With hybrid DFT (HSE06), we obtain for cubic Cs3TeO4F (space group No. 215) a calculated bandgap energy of 5.1 eV.
With DFT (PBEsol), we obtain for orthorhombic ordered PbSe0.25Te0.75 (space group No. 65) an atomic volume of 32 A^3/atom.
Calculations on cubic TiNbVW (space group No. 216) (at p = 4.5 GPa) with hybrid DFT (HSE06) yield an atomic volume of 15 A^3/atom.
Calculations on NaLi2VO4 (space group I-42m) with DFT (PBEsol) yield a second-order elastic constant C13 of 49.10 GPa, a second-order elastic constant C33 of 44.20 GPa, a second-order elastic constant C44 of 40.71 GPa, a ν_H of 0.299, an isotropic aggregate V_P of 5.561 km s⁻¹ and a S-wave velocity of the polycrystalline material of 2.978 km s⁻¹.
With DFT-LDA, we obtain for Ti2C (space group Cmcm) a calculated bandgap energy of 0.0 eV.
Calculations on tetragonal HfNbCu (space group No. 129) (lattice parameters set to HfMoCu values) with hybrid DFT (HSE06) (remark: doubtful: the k-mesh, or the interpolation on it, may be too coarse; without LO-TO splitting) yield an ω_max(Γ) of 222 cm^-1.
Calculations on orthorhombic ordered Fe2Sb0.5As0.5 (space group No. 74) with SevenNet-l3i5 (machine-learned potential) (remark: doubtful: it relaxed to a cell whose proportions differ from the given one's by over 8%) yield an atomic volume of 15 A^3/atom.
Calculations on rhombohedral NiCrF6 (space group No. 148) with DFT (r2SCAN) yield a ΔE_f of -2.6 eV atom⁻¹.
With DFT (r2SCAN), we obtain for monoclinic ScS2 (space group No. 12) an average high-frequency dielectric constant of 8.009 and a directionally averaged long-wavelength refractive index of 2.830.
With DFT (PBEsol), we obtain for tetragonal PtIrAl2 (space group No. 119) an orientationally averaged ρλ figure of merit of 11.10 10⁻¹⁶ Ω m², a bulk resistivity × MFP, basal plane of 10.73 10⁻¹⁶ Ω m², a c-axis resistivity–mean free path product of 11.91 10⁻¹⁶ Ω m² and a ν_H of 0.418.
Measurements on ZnO0.5S0.5 (alloy) find a band gap of 2.6 eV (film). Calculations on tetragonal Zn2SO (space group No. 115) with B1WC yield a calculated bandgap energy of 1.6 eV.
When HfS2 (P-3m1) is measured, the highest zone-centre phonon is 338 cm⁻¹ (Raman at room temperature). Calculations on orthorhombic HfS2 (hafnium disulphide) (space group No. 62) with DFT (PBEsol) (remark: without LO-TO splitting) yield an ω_max(Γ) of 370 cm^-1.
In the lab, unstrained CdSiP2 (chalcopyrite, I-42d) shows a band gap of 2.2 eV (0 K). With hybrid DFT (HSE06), we obtain for cadmium silicon diphosphide chalcopyrite (uniaxial [110] strain of +1.2%) a calculated bandgap energy of 1.9 eV.
In experiments on Ag2CdGeS4 (Pna21), the optical gap is 2.32 eV (at an unstated temperature, by diffuse reflectance spectroscopy). Calculations on tetragonal Ag2CdGeS4 (space group No. 121) with B3LYP yield a calculated bandgap energy of 1.9 eV.
With GLLB-SC, we obtain for MgCd2O3 (space group P-3m1) (+1.5% biaxial strain in the (0001) plane, other dimensions held) a calculated E_g^dir of 2.006 eV.
With HISS+SOC, we obtain for Pb5HgSe6 (space group C2/m) a calculated E_g^dir of 0.763 eV.